First-principles data

Hf₅Fe₄Ge (P4/mmm, tetragonal) was studied in PBEsol, where its volume per atom equals 15.5 Å3/atom. full-Heusler MnFe₂Si ((001) biaxial strain, ε = +3%) was studied in MACE-MPA-0 (machine-learned potential), where its volume per atom equals 11.2 Å3/atom. As measured, unstrained MnFe2Si (Fm-3m) has a volume of 10.92 Å³/atom (diffraction).